DFT results

At the BEEF-vdW level, KH₂I in Pmmn, No. 59 (remark: doubtful: it relaxed to a cell whose proportions differ from the given one's by over 8%) shows an average electron effective mass of 0.48 m_0.
At the PBEsol level, InAl₄Sb₅ in I4̄, No. 82 shows a calculated band gap of 1.1 eV.
At the LDA level, Cd₂ZnSeTe₂ in I4̄m2, No. 119 shows a Debye temperature from elastic wave velocities of 193.3 K.
According to r²SCAN+D3(BJ)-ATM, Mg₂TiO₄ in P3̄m1, No. 164 ([11̄00], [0001] shear strain component = +4.5%) (remark: without LO-TO splitting) has a highest Γ-point phonon frequency of 776 cm^-1. In experiments on unstrained Mg2TiO4 (alloy, Fd-3m), the highest zone-centre phonon is 728 cm⁻¹ (Raman spectroscopy).
At the PBEsol level, Nb₄Se₃S in P6̄m2, No. 187 shows a volume of 17 Å^3/atom.
At the SevenNet-0 (machine-learned potential) level, CaRuO₄ in I4₁/a, No. 88 (remark: without LO-TO splitting) shows a highest Γ-point phonon frequency of 781 cm^-1.
According to PBEsol, MnPd₂In in Fm3̄m, No. 225 (biaxially strained by +1.5% in the (001) plane, cell otherwise fixed) has a wavenumber of the lowest-lying optical phonon at the Brillouin zone centre (negative if imaginary) of 107.2 cm^-1.
According to r²SCAN, MgTaRh₂ in Fm3̄m, No. 225 has a formation enthalpy of -0.6 eV/atom.
At the PBEsol+DMFT level, MnNi₂CuN in P4/mmm, No. 123 (remark: not the ground state) shows a max. long-lived d moment (PM state) of 3.447 μ_B and a largest instantaneous d-shell magnetic moment of 3.620 μ_B.
At the HSE06 level, Sc₂RuZn₂ in I4/mmm, No. 139 shows a volume of 17 Å^3/atom.
According to HSE06, chalcopyrite ZnGeAs2 in I-42d has a volume of 23 Å^3/atom. When ZnGeAs2 (I-42d) is measured, the volume is 22.40 Å³/atom (diffraction).
According to HSE06, AlB2-type BaGa₂ has a density of states N(E) averaged over approximately E_F ± 0.2 eV of 0.469 states/eV per atom and an average band velocity magnitude at E_F of 4.028 10⁵ m/s.
According to r²SCAN, InAl₅P₃N₃ in P3m1, No. 156 has a formation enthalpy of -0.7 eV/atom.
At the SOGGA level, ScMgPd₆ in P4/mmm, No. 123 shows a volume of 15 Å^3/atom.
At the optB88-vdW level, IrO2 in P42/mnm (-3% uniaxial strain along [001]) shows a volume of 11 Å^3/atom. In the lab, unstrained IrO2 (P42/mnm) shows a volume of 10.68 Å³/atom (diffraction).
At the HSE06 level, BeZn4SeTe4 in Imm2 (+1.5% biaxial strain in the (100) plane) shows a calculated band gap of 2.2 eV.
At the SCAN+rVV10 level, MgSe in R3m shows a volume of 26 Å^3/atom.
According to r²SCAN, YPd₂ZnGa₂ in P3̄m1, No. 164 has an out-of-plane (c-axis) ρλ product of 18.55 10⁻¹⁶ Ω m².
According to r²SCAN, NbIr₃ in Pm3̄m, No. 221 (remark: without LO-TO splitting) has a highest Γ-point phonon frequency of 171 cm^-1.
At the PBEsol level, TaZr₃C₂N₂ in P6̄m2, No. 187 (with the lattice vectors of TaNb₃C₂N₂) shows an ab-plane electron-phonon resistivity at 300 K of 26.58 micro-ohm cm, a ρ_c (phonon-limited, 300 K) of 18.88 micro-ohm cm, an EPC constant λ of 0.587 and an electron mean free path (EMFP) at 300 K of 6.627 nm.
According to CHGNet 0.3.0 (machine-learned potential), CaF2-type CoSi₂ (biaxially strained by +3% in the (110) plane, cell otherwise fixed) has a ΔE vs. the undeformed cell of 23.91 meV per atom and a mean in-plane stress σ_∥ (positive = tensile) of 8.901 GPa.
According to LDA, Zr2TiSe6 in C2/m has a calculated band gap of 0.0 eV.
At the PET-MAD-S 1.6 (machine-learned potential) level, Cd₅SSe₃Te in R3m, No. 160 (+2.4% uniaxial strain parallel to [112̄0]) shows a wavenumber of the lowest-lying optical phonon at the Brillouin zone centre (negative if imaginary) of 22.59 cm^-1.
At the r²SCAN+rVV10 level, Ba₂SrMg₂As₄ in C2/m, No. 12 shows a formation enthalpy of -1.2 eV/atom.
According to PBEsol, AgNaSn2Br6 in R3 has a wavenumber of the lowest-lying optical phonon at the Brillouin zone centre (negative if imaginary) of 33.01 cm^-1, an average electronic part of the relative permittivity of 5.292 and a zero-frequency electronic refractive index (directional average) of 2.300.
According to EAM (force field), W₂TaMo₃ in Cmm2, No. 35 has a K_0 of 269 GPa.
At the PBEsol level, InGaZnO₄ in R3m, No. 160 (under 8 GPa pressure) shows a calculated band gap of 1.4 eV. In the lab, InGaZnO4 (R-3m) at ambient pressure shows a band gap of 3.27 eV (powder, optical gap).
At the PBEsol level, YSc₃Cu₄Si₄ in C2/m, No. 12 shows an aggregate shear-wave velocity V_S of 3.502 km/s and a Debye temperature from elastic wave velocities of 459.5 K.
At the MACE-MPA-0 (machine-learned potential) level, Sc₆YGaO₁₂ in R3̄, No. 148 (remark: without LO-TO splitting) shows a highest Γ-point phonon frequency of 601 cm^-1.
At the HSE06 level, ScGa₂AlN₄ in Pmm2, No. 25 (+1% uniaxial strain parallel to [100]) shows a calculated direct gap E_g,dir of 3.978 eV.
According to PBEsol, Pb₂SeTe in R3̄m, No. 166 has an a of 4.434 angstrom, a length of lattice vector c of 21.71 angstrom, a mass per unit volume of 8.369 g/cm^3 and a mean nearest-neighbour distance of 3.101 angstrom.
At the mBEEF level, CaAl₂C₂ in P3̄m1, No. 164 (biaxially strained by -2.4% in the (0001) plane) shows a ΔE vs. the undeformed cell of 18.36 meV per atom and a mean in-plane stress σ_∥ (positive = tensile) of -9.723 GPa.